Compound  Space group  System  Method  Remark  Result  experimental value
monoclinic ordered Sn0.5Ge0.5S0.5Te0.5  Pm, no. 6  2D slab, 1 monolayer  HISS  -  theoretical smallest direct gap 1.443 eV; orientationally averaged effective hole mass (harmonic average) 0.151 m_e  -
orthorhombic ordered Sn0.5Ge0.5S0.5Se0.5  Pmmn, no. 59  (100)-oriented surface, film 8.0 angstroms in thickness  LDA  -  theoretical smallest direct gap 0.776 eV  -
rhombohedral Zn4BeS3Te2  R3m, no. 160  (11-20)-oriented surface, film 3.9 angstroms in thickness  HSE  -  theoretical smallest direct gap 3.769 eV  -
monoclinic Sn3Zr2S7Se3  Cm, no. 8  -  HSE06+D3  -  theoretical smallest direct gap 1.843 eV  -
Cd3S2Se  Cc  -  HSE  -  theoretical smallest direct gap 1.961 eV  -
monoclinic PbHfCa2O6  P2_1/c, no. 14  (010)-oriented surface, film 11.6 angstroms in thickness  HISS  -  theoretical smallest direct gap 4.116 eV  -
rhombohedral ordered In0.5Al0.5P0.5Sb0.5  R3m, no. 160  (11-20)-oriented surface, film 10.5 angstroms in thickness  HSEsol+SOC  -  theoretical smallest direct gap 1.303 eV  -
YGaI4  C2/m  sheet, 2 layers  HISS  -  theoretical smallest direct gap 2.279 eV; orientationally averaged effective hole mass (harmonic average) 0.528 m_e  -
monoclinic La2Se3  P2_1/m, no. 11  (001)-oriented surface, film 8.4 angstroms in thickness  HISS  -  theoretical smallest direct gap 2.034 eV  bulk La2Se3 (I-43d): band gap 2.3 eV
CuBO2  I-42d  -  HISS  -  theoretical smallest direct gap 4.166 eV  -
orthorhombic ordered Ge0.5Si0.5O2  Cmmm, no. 65  (010)-oriented surface, film 12.3 angstroms in thickness  GW (G₀W₀@r2SCAN)  -  theoretical smallest direct gap 5.796 eV  -
Ra2TeH2  I4/mmm  (101) surface, 4.2 Å film  TASK  doubtful  theoretical smallest direct gap 2.981 eV  -
wurtzite-derived Mg2SbN3  -  (110)-oriented surface, film 5.1 angstroms in thickness  GGA-PBEsol  -  theoretical smallest direct gap 0.830 eV  -
tetragonal Pb4GeTe5  I4, no. 79  (110)-oriented surface, film 21.3 angstroms in thickness  r²SCAN  -  theoretical smallest direct gap 1.253 eV  -
trigonal LuLaO3  P3m1, no. 156  (11-20)-oriented surface, film 5.6 angstroms in thickness  HSE06@PBE  -  theoretical smallest direct gap 4.422 eV  bulk LuLaO3 (perovskite, Pnma): optical gap 5.6 eV
TiSi3C4  Cm  -  HSEsol  -  theoretical smallest direct gap 2.975 eV  -
hexagonal Al3As2Sb  P6_3mc, no. 186  (10-10)-oriented surface, film 7.1 angstroms in thickness  r2SCAN+rVV10  -  theoretical smallest direct gap 1.365 eV  -
orthorhombic ordered K0.2Na0.8I  Immm, no. 71  (100)-oriented surface, film 6.9 angstroms in thickness  HSE12  -  theoretical smallest direct gap 4.141 eV  -
CaMgS2  Cmcm  (001) surface, 16.4 Å film  HSE  -  theoretical smallest direct gap 4.262 eV  -
trigonal ordered K0.5Na0.5CdSb  P-3m1, no. 164  (11-20)-oriented surface, film 9.6 angstroms in thickness  PBEsol+D3  -  theoretical smallest direct gap 0.612 eV  -
tetragonal ordered Ga0.2Al0.8N  I4/m, no. 87  (110)-oriented surface, film 9.1 angstroms in thickness  GGA-PBEsol  -  theoretical smallest direct gap 2.220 eV  -
CdHgS2  P-4m2  (100) surface, 18.6 Å film  SCAN+rVV10  -  theoretical smallest direct gap 0.844 eV  -
trigonal Sn3As2S6  P-3, no. 147  -  r2SCAN+SOC  -  theoretical smallest direct gap 1.015 eV  -
orthorhombic ZnSrO2  Pnma, no. 62  (010)-oriented surface, film 6.6 angstroms in thickness  HSE12  -  theoretical smallest direct gap 3.582 eV  ZnSrO2 (Pnma): band gap 3.95 eV (nanostructure, optical absorption edge)